First-principles data

crystal  symmetry  system  functional  remark  volume [Å³ per atom]  measured
wurtzite AlSb  -  -  GGA-PBE  -  30.2  AlSb (F-43m): volume = 28.86 Å³/atom (diffraction)
GaAl2P3  P3m1, trigonal  -  DFT-LDA  -  19.9  -
Sn3SSe5  P3m1, trigonal  -1.5% uniaxial strain along [0001]  PET-OMat-S+D3(BJ) (machine-learned potential)  -  24.8  -
Sc2SnO5  Cmcm  -  rigid-ion Morse (force field)  -  13.4  -
Li4HgGeO4  C2/m  at 6 GPa  GGA-PBE  -  10.5  -
Sc6Cr2In  Immm, orthorhombic  -  GGA-PBE  -  21.6  -
CaPb2Sb2  P-3m1, trigonal  -  GGA-PBEsol  -  33.0  -
Cd5ZnO6  P-3m1, trigonal  at 5 GPa  DFT-LDA  -  11.5  -
Sr2ZrRuO6  I4/m, tetragonal  -2% biaxial strain in the (001) plane  MACE-MPA-0 (machine-learned potential)  -  13.1  -
Co5Ni3SiGe3  P3m1  at 8 GPa  GGA-PBEsol  -  10.7  -
anatase TiO2  I41/amd, tetragonal  at 12 GPa  GGA-PBEsol  -  10.7  TiO2 (I41/amd) at ambient pressure: volume = 11.36 Å³/atom (diffraction)
strontiofluorite (SrF2)  -  -  SevenNet-l3i5 (machine-learned potential)  -  16.8  volume = 16.26 Å³/atom (diffraction)
CuAu-ordered InGaSb2  P-4m2, tetragonal  -1.5% biaxial strain in the (110) plane  PBE+D3  -  32.2  -
rutile-type WO2  -  -  DFT-LDA  -  10.6  WO2 (P21/c): volume = 11.09 Å³/atom (diffraction)
MgZn3O4  Pmm2, orthorhombic  -  MACE-MPA-0 (machine-learned potential)  -  12.4  -
La3In  P63/mmc  -  vdW-DF  -  34.9  La3In (Pm-3m): volume = 32.88 Å³/atom (diffraction)
CoCu3  Cmmm, orthorhombic  +2% uniaxial strain along [100]  GGA-PBEsol  -  11.2  -
MgZn4O5  I-4m2, tetragonal  -0.75% uniaxial strain along [001]  rigid-ion Morse (force field)  -  11.7  -
MnSe  I-4m2, tetragonal  -3.6% biaxial strain in the (110) plane  WC  -  22.5  unstrained MnSe (P63mc): volume = 24.70 Å³/atom (diffraction)
CdSn2ZnO4  Imm2, orthorhombic  at 3 GPa  DFT-LDA  -  14.8  -
AlGa3O6  R-3  -  MACE-MPA-0 (machine-learned potential)  -  9.7  -
GaAl3AsSb3  Cm  -2% biaxial strain in the (100) plane  GGA-PBEsol  -  26.7  -
monoclinic Ga2S3  -  -  PET-OMAD-S+D3(BJ) (machine-learned potential)  -  20.2  volume = 21.34 Å³/atom (294 K, diffraction)
Ba3BPO7  P63mc, hexagonal  -  GGA-PBE  -  16.6  -
Ga3P2N  Cc, monoclinic  -  PET-MAD-S 1.6 (machine-learned potential)  -  16.8  -
Zn3STe2  I4/mmm, tetragonal  -  DFT-LDA  -  20.6  -
WS3  P4/nmm, tetragonal  at 3 GPa  GFN1-xTB (tight binding)  doubtful: it relaxed to a cell whose proportions differ from the given one's by over 8%  25.1  -
SrTi2SnS6  P4/mmm, tetragonal  -  GGA-PBEsol  -  20.7  -
CoRhAl  Pmmm, orthorhombic  -  SevenNet-0 (machine-learned potential)  -  16.1  -
Sn3GeS2Se6  P-3m1, trigonal  +1.6% biaxial strain in the (0001) plane  DFT-LDA  -  23.1  -
PbHgSSe  Pmm2, orthorhombic  -  GGA-PBE  -  28.2  -
Ga8Se7S  P3m1, trigonal  at 0.5 GPa  PBE+D3(BJ)  -  23.8  -